{"compound": "zinc-blende CdTe", "space_group": "F-43m", "system": "+0.5% biaxial strain in the (001) plane", "method": "LDA", "volume [Å³/atom]": 33.0, "experiment": "unstrained CdTe (F-43m): volume = 34.01 Å³/atom (diffraction)"}